Al1 Pd3 [I4/mmm, no. 139] by PET-OMAD-S (machine-learned potential) → lowest zone-center optical phonon frequency (negative if imaginary) 130.6 cm-1
Co1 In3 Pt2 [P-3m1, no. 164] by DFT (r2SCAN) (remark: doubtful: the cell is unstable against strain in DFT) → K_0 128 GPa
Be4 Mg1 Te5 [I-4m2, no. 119] by DFT (r2SCAN) → calculated density 4.698 g/cm^3, ⟨d_NN⟩ 2.497 angstrom, lattice constant a 4.084 angstrom, average Mg-site bond length (4 nearest neighbors) 2.744 angstrom
Mn3 Pd5 [P4/mmm, no. 123], spins antiparallel between neighbouring (110) planes by DFT (r2SCAN) → electronic DOS in a window of about ±0.4 eV centered on the Fermi energy 0.317 states/eV per atom, maximum local spin moment 4.098 μ_B, energy relative to the FM-initialized state -150.2 meV per Mn atom [experiment: Mn3 Pd5 (orthorhombic, Cmmm): ordered moment = 4.2 μB (powder, for Mn, one of two inequivalent Mn sites, neutron diffraction)]
C3 Ge3 Si4 [R3m, no. 160], [11-20] axis strained uniaxially by +1.5% by DFT (PBEsol) → electronic DOS in a window of about ±0.2 eV centered on the Fermi energy 0.174 states/eV per atom, strain energy per atom 1.296 meV per atom, uniaxial tensile stress (negative in compression) 1.946 GPa
Ga4 In2 S5 Se1 [Cm, no. 8] by CAM-B3LYP → calculated bandgap 4.64 eV
Au3 Ni3 Sn2 [Pm, no. 6], biaxial ε_∥ = +0.8%, (001) plane by PET-OMat-S (machine-learned potential) → V/N 16.3 Å^3/atom
CaScAl4 [Pmma] by DFT (PBEsol) → electronic DOS in a window of about ±0.4 eV centered on the Fermi energy 0.526 states/eV per atom
Cl1 Eu2 H3 [P-3m1, no. 164], biaxial ε_∥ = +1.6%, (0001) plane by DFT (r2SCAN) → V/N 16.1 Å^3/atom
matlockite-type BaFI [P4/nmm, no. 129] by TPSS → CBM effective mass 0.46 m_0
Ta2Nb2Ru5 [Immm] by SCAN+rVV10 → electronic DOS in a window of about ±0.2 eV centered on the Fermi energy 0.832 states/eV per atom
Se2 Sn1 Ta1 [P63/mmc, no. 194] by rev-vdW-DF2 → electronic DOS in a window of about ±0.2 eV centered on the Fermi energy 0.398 states/eV per atom
Ca4Bi2O [I4/mmm], +3.6% shear strain between [001] and [100] by PET-OMat-S (machine-learned potential) → strain energy per atom 2.756 meV per atom, shear stress σ_s 0.913 GPa
Nb1 Pt2 [Immm, no. 71] by hybrid DFT (HSE06) → calculated bandgap 0.00 eV
HfSn2S5Se [Cm], at 1 GPa by r²SCAN+rVV10 → lattice constant a 13.43 angstrom, cell length b 3.657 angstrom, cell length c 8.593 angstrom, calculated density 5.313 g/cm^3, ⟨d_NN⟩ 2.558 angstrom, d_min(Sn–first shell) 2.550 angstrom
Hf1 Ir1 [P4/mmm, no. 123], same cell size and shape as NbIr by hybrid DFT (HSE06) → electronic DOS in a window of about ±0.2 eV centered on the Fermi energy 0.514 states/eV per atom, Fermi-surface average of v_F 8.693 10⁵ m/s
C7H9NO2S [P1, no. 1] by HSE06+D3 → d_max from O to its first coordination shell 1.430 angstrom
Ni6Pd2Sn3Sb [Pmm2], -0.5% uniaxial strain along [001] by rMS-RPBEl → electronic DOS in a window of about ±0.4 eV centered on the Fermi energy 0.649 states/eV per atom
NaPbLaBr6 [P3] by B3LYP → V/N 31.3 Å^3/atom
C18H14O2S2 [P-1, no. 2], P = 2 GPa by PET-MAD-S 1.6+D3(BJ) (machine-learned potential) → V/N 9.1 Å^3/atom [experiment: C18H14O2S2 (P-1) at ambient pressure: volume = 10.94 Å³/atom (293 K, diffraction)]
Al1 As5 In6 Sb2 [R3m, no. 160] by PET-OMAD-S (machine-learned potential) → lowest zone-center optical phonon frequency (negative if imaginary) 22.24 cm-1
Bi2 Ge2 O7 [Fd-3m, no. 227] by hybrid DFT (HSE06) → calculated bandgap 3.84 eV
Mg1 O8 Sb2 Sn1 [C2/m, no. 12] by r²SCAN-L → CBM effective mass 0.31 m_0
NbWSe4 [Pm] by vdW-DF → electronic DOS in a window of about ±0.2 eV centered on the Fermi energy 0.582 states/eV per atom